Computed values

rev-vdW-DF2 gives monoclinic ordered Al$_{0.5}$Ga$_{0.5}$P$_{0.25}$As$_{0.5}$Sb$_{0.25}$ (Cm) a mean electron effective mass of 0.09 electron masses.
PBEsol gives a (0001) film of CrSn2 (about 10 Å thick, with W for the outermost Cr) a net magnetic moment of 0.5 μB per atom.
PBE predicts that rhombohedral ordered Na$_{0.75}$Li$_{0.25}$Br$_{0.25}$Cl$_{0.75}$ (R3m) has a mean electron effective mass of 0.47 electron masses.
r2SCAN gives a neutral Co vacancy in RhCoAl2 (P4/mmm) (32-atom cell) a mean outward shift of the defect site's first shell of neighbours of -0.046 Å and a largest shift of a host atom of 0.048 Å.
HSE06@PBE predicts that the orthorhombic HfGeO$_4$(100) surface (Cmmm) (thickness t = 6.5 Å) has an electron affinity of 6.2 eV.
PBEsol predicts that CoNiPtSi6 (Imm2) has a volume of 14 Å³ per atom.
r2SCAN gives the (001) surface of Sc2GaN3 (I4/mmm) (13.2 Å film) an ionization potential of 3.6 eV.
LDA gives hexagonal Cs$_3$OI (P6$_3$/mmc) a mean electron effective mass of 0.28 electron masses.
r2SCAN predicts that the (001) surface of stishovite (SiO2) (P42/mnm) (9.4 Å film) has an ionization potential of 7.0 eV. Experimentally, SiO2 (amorphous) has an ionisation energy of 9.4 eV.
rVV10 predicts that trigonal GeSc$_2$Sb$_2$Te$_7$ (P3m1) has a lattice constant a of 4.276 Å and a lattice constant c of 23.94 Å.
r²SCAN+rVV10 gives MnFeP2Te6 (R3) (remark: doubtful: it includes the strain energy of another functional's geometry) a formation energy of 0.0 eV per atom.
vdW-DF predicts that V$_{S}$ (q = 0) (site 2 of 3) in trigonal TaMoS$_3$Se (P3m1) (calculated in a cell of 24 atoms) has a density of states within about 0.4 eV of the Fermi level of 0.432 states/eV per atom.
PBEsol predicts that tetragonal RuIrO$_4$ (P-42$_1$m) has a theoretical band gap of 0.0 eV.
CHGNet 0.3.0 (machine-learned potential) gives the FeB-type YNi(010) surface (Pnma) (thickness t = 8.1 Å) a surface energy of 0.9 J/m².
r2SCAN predicts that V$_{Pd}$ (q = 0) in tetragonal PdAu$_3$ (I4/mmm) (calculated in a cell of 32 atoms) has a density of states within about 0.4 eV of the Fermi level of 0.302 states/eV per atom.
PBEsol gives fcc Cd a volume of 21 Å³ per atom. Experimentally, Cd (P63/mmc) has a volume of 21.59 Å³/atom (diffraction).